Computed values

IrBaGeO6 (P312)
functional: revTPSS
density of states within about 0.2 eV of the Fermi level: 0.385 states/eV per atom
spin polarisation near the Fermi level: 50.49 %
largest spin moment on one atom: 1.349 μB

Cr2ZrGe2 (I4/mmm), under an applied pressure of 7.5 GPa
functional: GGA-PBEsol
density of states within about 0.2 eV of the Fermi level: 0.726 states/eV per atom
largest spin moment on one atom: 1.369 μB

Ir6FeTi (P-6m2)
functional: r²SCAN
remark: not the ground state
density of states within about 0.2 eV of the Fermi level: 0.746 states/eV per atom
spin polarisation near the Fermi level: 35.44 %
shear modulus (Hill average): 154.1 GPa
Young's modulus (Hill average): 396.2 GPa
elastic constant C11: 544.9 GPa
elastic constant C12: 189.9 GPa

Zn3Ga2RuLu3 (P-62m), in the Sc3RuGa2Zn3 lattice
functional: SOGGA
density of states within about 0.2 eV of the Fermi level: 0.821 states/eV per atom

Y4Au3Sb (I4/mmm)
functional: r²SCAN
density of states within about 0.2 eV of the Fermi level: 0.666 states/eV per atom
elastic constant C11: 114.9 GPa
elastic constant C12: 67.37 GPa
elastic constant C13: 66.60 GPa
elastic constant C33: 124.7 GPa
elastic constant C44: -69.10 GPa

Hg2SnMg2S5 (R3m)
functional: HSE
density of states within about 0.2 eV of the Fermi level: 0.113 states/eV per atom

Pt3Te2 (R32)
functional: GGA-PBEsol
density of states within about 0.2 eV of the Fermi level: 0.311 states/eV per atom

B1 neptunium monoselenide
functional: LDA+SOC
density of states within about 0.2 eV of the Fermi level: 3.013 states/eV per atom
largest spin moment on one atom: 2.947 μB
largest orbital moment on one atom, in size: 3.042 μB
measured: ordered moment = 1.3 μB (for Np)

Ir3Si2 (P-3m1)
functional: HSE
density of states within about 0.2 eV of the Fermi level: 0.169 states/eV per atom

AlTaGe (I4mm), in the WAlGe lattice
functional: PBEsol+SOC
density of states within about 0.2 eV of the Fermi level: 0.767 states/eV per atom
mean Fermi velocity: 3.512 10⁵ m/s

SnNi2Co2U (Imm2), (100) plane strained biaxially by +3.6%, remaining dimensions unchanged
functional: GGA-PBEsol
remark: doubtful: the average over energy may be far from the value at the Fermi level itself, and can even change the other way
density of states within about 0.2 eV of the Fermi level: 1.134 states/eV per atom

Fe3Pt2PdNi2 (Pmmm)
functional: optB88-vdW
density of states within about 0.2 eV of the Fermi level: 0.683 states/eV per atom
spin polarisation near the Fermi level: -42.89 %
largest spin moment on one atom: 2.888 μB